Within r²SCAN+D3(BJ)-ATM, CaMg2CdO4 (Cmmm, orthorhombic) (-1.5% biaxial strain in the (001) plane) is found to have a lowest Γ-point phonon frequency excluding acoustic modes (imaginary reported as negative) of 133.0 1/cm, a one-third of the trace of the high-frequency dielectric tensor of 3.679 and an orientationally averaged refractive index in the long-wavelength limit of 1.918.
MnNi2SnN (P4/mmm, tetragonal) was studied in HSEsol, where its density of electronic states g(E) within roughly 0.4 eV on either side of the Fermi level equals 0.309 states/eV per atom, its degree of spin polarisation around E_F equals 9.42 %, its highest Gamma-point phonon wavenumber of the calculated cell equals 605.5 1/cm and its largest on-site spin moment equals 3.312 μ_B.
ordered MgSe0.5S0.5 (P-4m2, tetragonal) (3 + 3 superlattice) was studied in r2SCAN, where its volume equals 24.3 Å³/atom.
Within PBEsol, LaSi2 (lanthanum disilicide) (P6/mmm, hexagonal) is found to have a formation enthalpy of -0.70 eV/atom. Experiment gives LaSi2 (I41/amd) a formation enthalpy of -44.4 kcal/mol, or -0.642 eV/atom (298 K).
ordered ZnS0.8Te0.2 (P3m1, trigonal) (-1% uniaxial strain along [1-100]) was studied in Stillinger-Weber (force field), where its volume equals 21.7 Å³/atom.
ZrIrSb (F-43m) (-3.6% biaxial strain in the (001) plane) was studied in HSE03, where its calculated energy gap equals 1.71 eV. In the lab, unstrained ZrIrSb (F-43m) shows an optical gap of 1.9 eV (diffuse reflectance).
Within PET-OMat-S+D3(BJ) (machine-learned potential), Sn2PtS4Se2 (P3m1, trigonal) is found to have a bulk elastic modulus of 45 GPa.
Pb3Sn2S4Se (R3m, rhombohedral) (+1.6% biaxial strain in the (0001) plane) was studied in HSE06, where its calculated E_g^dir equals 0.412 eV.